DFT results

crystal & symmetry & case & method & remark & result & measured \\
\hline
Mg$_{2}$SnGeO$_{6}$ & No. 146 & Sb$_\text{Sn}$ center, 1 out of 4 & AM05 & - & calculated largest energy gap near the Fermi level 2.199 eV; calculated energy of the lowest unoccupied state relative to the highest occupied state 0.000 eV & - \\
Sr$_{2}$Co$_{2}$O$_{5}$ & No. 123 & Vac$_\text{Co}^{0}$ center (14-fold site), 36-atom supercell & DFT-PBE & - & average outward displacement of the defect's nearest neighbors 0.188 angstrom; maximum change in position of a host atom 0.188 angstrom & - \\
GeSb$_{2}$Se$_{2}$Te$_{2}$ & No. 160 & - & DFT-PBEsol & doubtful: it includes the strain energy of another functional's geometry & E$_{f}$ -0.1 eV atom⁻¹ & - \\
CdZn$_{2}$O$_{3}$(11$\bar{2}$0) surface & No. 156 & slab thickness = 6.7 Å & DFT-PBE & - & surface energy γ 0.7 J/m² & - \\
LiZnPTe$_{4}$ & No. 82 & - & rev-vdW-DF2 & doubtful: the gap is so narrow that the bands may be inverted & directional harmonic mean hole mass ⟨1/m$_{h}$*⟩⁻¹ 0.458 m_e & - \\
Y$_{2}$AlGaO$_{6}$ & No. 148 & - & BLYP & - & E$_{f}$ -3.2 eV atom⁻¹ & - \\
ordered Mg$_{0.75}$Zn$_{0.25}$O & No. 123 & Vac$_\text{O}^{0}$ center (site 3 of 3), (001) biaxial strain ε = +1.6%, 32-atom cell, relative to the pure elements & MACE-MPA-0+D3(BJ) (machine-learned potential) & - & defect formation enthalpy ΔH$_{f}$ 6.2 eV & - \\
Si5Ge3Sn2 & R3m & - & PET-OMat-S (machine-learned potential) & - & E$_{f}$ 0.1 eV atom⁻¹ & - \\
Ti2Nb2Co3Ru & Fmmm & - & WC & - & net magnetic moment μ 0.5 μB per atom & - \\
MoReS$_{4}$ & No. 8 & - & PBE+D3(BJ) & - & average volume per atom 17 Å^3/atom & - \\
tetragonal rutile tin(IV) oxide(100) surface & - & slab thickness = 14.5 Å & DFT-PBEsol & - & ionization energy 8.0 eV & SnO2 (rutile, P42/mnm): ionisation energy 8.5 eV \\
Pd (palladium) & No. 225 & - & DFT-r2SCAN & - & density of states N(E) averaged over approximately E$_{F}$ ± 0.2 eV 1.991 states/eV per atom; mean Fermi velocity ⟨v$_{F}$⟩ 3.034 10⁵ m/s & - \\
InGaO$_{3}$ & No. 161 & Sn$_\text{In}$ center, 1 out of 8 & DFT-PBEsol & - & length of lattice vector a 5.283 angstrom; lattice constant c 13.88 angstrom; mean dopant–neighbour distance over the 6 closest atoms 2.119 angstrom; change in average atomic volume 1.078 % & - \\
wurtzite aluminium nitride(10$\bar{1}$0) surface & - & slab thickness = 16.2 Å & MEAM (force field) & - & surface energy γ 1.6 J/m² & - \\
TiRuIrAl & No. 35 & Ir$_\text{Ru}^{0}$ center, (110) biaxial strain ε = +3.6%, 32-atom cell, relative to the pure elements & DFT-PBEsol & - & defect formation enthalpy ΔH$_{f}$ -0.1 eV & - \\
Zr$_{2}$AlC MAX phase & - & B$_\text{C}$ center, 1 out of 8 & TPSS & doubtful: it includes the strain energy of another functional's geometry & ΔE$_{sub}$ 1.5 eV & - \\
Mo4CoPtNi2 & P4/mmm & - & PET-OMat-S (machine-learned potential) & - & average volume per atom 14 Å^3/atom & - \\
ordered In$_{0.5}$Ga$_{0.5}$S & No. 164 & freestanding sheet, 2-layer & HSEsol & - & ionization energy 6.8 eV & - \\
FeTaO4 & C2/m & - & PET-OMat-S (machine-learned potential) & - & average volume per atom 13 Å^3/atom & - \\
Ga$_{6}$N$_{3}$P$_{2}$As & No. 156 & Mg$_\text{Ga}$ center (site 1 of 6), dopant: Mg, 16.7% & DFT-PBEsol & - & density of states N(E) averaged over approximately E$_{F}$ ± 0.4 eV 0.161 states/eV per atom & - \\
cristobalite-like germanium(IV) selenide & No. 122 & - & DFT-PBEsol & - & E$_{f}$ -0.2 eV atom⁻¹ & GeSe2 (phase not stated): formation enthalpy -0.32198 eV/atom (298.15 K) \\
HfTiC2 & P4/mmm & - & DFT-PBEsol & without LO-TO splitting & ω$_{max}$(Γ) 661 1/cm & - \\
LiFeP & No. 129 & Pt$_\text{Fe}$ center, 1 out of 8 & vdW-DF-cx & doubtful: it includes the strain energy of another functional's geometry & ΔE$_{sub}$ 0.0 eV & - \\
CoNiCu4 & R-3m & - & DFT-PBEsol & - & density of states N(E) averaged over approximately E$_{F}$ ± 0.4 eV 1.089 states/eV per atom; spin polarization around the Fermi energy -48.08 %; maximum spin magnetic moment on a single atom 1.503 μB & - \\